First-principles data

Ir$_{2}$TaTi$_{5}$ in P$\bar{4}$m2 was studied in SevenNet-l3i5 (machine-learned potential), where its G$_{VRH}$ equals 32.33 GPa, its Hill Young's modulus E$_{H}$ equals 91.94 GPa, its single-crystal elastic constant C11 equals 236.9 GPa, its single-crystal elastic constant C12 equals 176.9 GPa, its single-crystal elastic constant C13 equals 175.2 GPa and its single-crystal elastic constant C33 equals 240.3 GPa.
Within GW (G0W0 from HSE06), SiO2 in P6322 (+3.38% shear strain between [11-20] and [1-100]) is found to have a computed smallest valence-to-conduction band gap at the same k-point of 9.273 eV. Experimentally, unstrained SiO2 (P42/mnm) has an optical gap of 8.75 eV (single crystal, 290 K, optical absorption threshold).
Within rVV10, SiF$_{4}$ in I$\bar{4}$3m (at a pressure of 2 GPa) is found to have an atomic volume of 13 Å^3/atom. In the lab, SiF4 (I-43m) at ambient pressure shows a volume of 15.83 Å³/atom (diffraction).
Within WC, ordered Mg$_{0.5}$Cd$_{0.25}$Hg$_{0.25}$Te in P3m1 (under biaxial strain of +2% in the (0001) plane, other dimensions fixed) is found to have a total energy per atom referenced to zero strain of 6.813 meV per atom and an average in-plane stress (σ$_{xx}$ + σ$_{yy}$)/2 (tensile > 0) of 1.652 GPa.